DFT results

alpha-quartz SiO2 [P3221] by GGA-PBEsol -> lowest optical phonon at the zone centre (negative if imaginary) 121.4 cm⁻¹, mean lattice thermal conductivity at 300 K 5.223 W/(m K), lattice thermal conductivity across the c axis at 300 K 4.139 W/(m K), lattice thermal conductivity along the c axis at 300 K 7.392 W/(m K), mean lattice thermal conductivity at 300 K with a single isotope of each element 5.234 W/(m K) [measured: thermal conductivity 7.6 W/(m K) (low-quartz, 298 K, average over crystal directions), thermal conductivity 7.24 W/(m K) (quartz, single crystal, in the basal plane, 273 K), thermal conductivity 10.4 W/(m K) (along c, 300 K, TPRC recommended value from measurements)]
Ir2Si3 [No. 164] by HSE06 -> lowest optical phonon at the zone centre (negative if imaginary) 89.75 cm⁻¹